DFT results

compound  space group  case  theory  remark  result  measured
tetragonal HfZn2Ge  P4/mmm, no. 123  neutral V_Ge defect, calculated in a cell of 32 atoms  r2SCAN meta-GGA  -  D(E) averaged from about 0.4 eV below to about 0.4 eV above EF 0.300 states/eV per atom  -
InCr3O4Cl4  Pmm2  sheet, 2 layers  rVV10  doubtful  valence band maximum below the vacuum level 5.46 eV  -
SnGe3C4  Pm  -  rev-vdW-DF2  doubtful: it includes the strain energy of another functional's geometry  formation energy from the elements 0.61 eV/atom  -
ilmenite cobalt(II) titanate  -  Hf_Ti defect, 1/8 substitution  PW91  -  net μ_spin per cell 24 μ_B; highest spin magnetic moment among all atomic sites 2.587 μ_B  -
trigonal CoNiAs2  P-3m1, no. 164  (11-20) surface plane, 3.6 Å thick layer  vdW-DF-C09  doubtful: it includes the strain energy of another functional's geometry  E_surf 1.06 J m-2  -
B1 tantalum monocarbide  -  -  RPBE  -  average volume per atom 11.4 Å³/atom  volume 11.04 Å³/atom (diffraction)
B1 lithium chloride  -  (110) surface plane, 16.1 Å thick layer  rSCAN  doubtful: it includes the strain energy of another functional's geometry  E_surf 0.39 J m-2  -
trigonal palladium silicide  P31m, no. 157  Bi_Si defect (site 2 of 2), 1/9 substitution  DFT (PBEsol)  -  D(E) averaged from about 0.4 eV below to about 0.4 eV above EF 0.183 states/eV per atom  -
MoO3  P4/nmm  -  SevenNet-0 (machine-learned potential)  -  frequency of the highest optical mode at Γ in the computed cell 923.1 1/cm  -
monoclinic barium sulfite  P21/m, no. 11  -  DFT (PBEsol)  -  average nearest-neighbor distance around S (CN = 3) 1.542 Å  -
cubic iron  Fm-3m, no. 225  (111) surface plane, 5.9 Å thick layer  revPBE  -  magnetization M 1.01 Bohr magnetons per atom  -
monoclinic TiSn2Se6  C2/m, no. 12  isolated sheet, layer count 1  PBE+D3(BJ)  -  cleavage energy Ecl 0.41 J m-2  -
rhombohedral GeSi5N8  R-3m, no. 166  Sb_Si defect (4-fold site), 1/20 substitution  DFT (PBE)  doubtful  substitution energy 5.69 eV  -
trigonal Cd2HgS3  P3m1, no. 156  Zn_Hg defect (site 2 of 2), 1/6 substitution  MACE-MPA-0 (machine-learned potential)  -  substitution energy -1.27 eV  -
orthorhombic Ti3MoAl8  Imm2, no. 44  neutral V_Al defect (site 6 of 8), 24-atom host supercell, chemical potentials taken from the elemental phases  r2SCAN meta-GGA  doubtful: it includes the strain energy of another functional's geometry  formation enthalpy 1.79 eV  -
trigonal W2Mo2S7Se  P3m1, no. 156  vanadium dopant on a Mo site (next to 3 S and 3 Se), 16.7% V substitution  optB86b-vdW+U  -  calculated widest band gap in the vicinity of the Fermi level 0.429 eV; calculated energy separation between the highest filled and lowest empty states 0.000 eV  -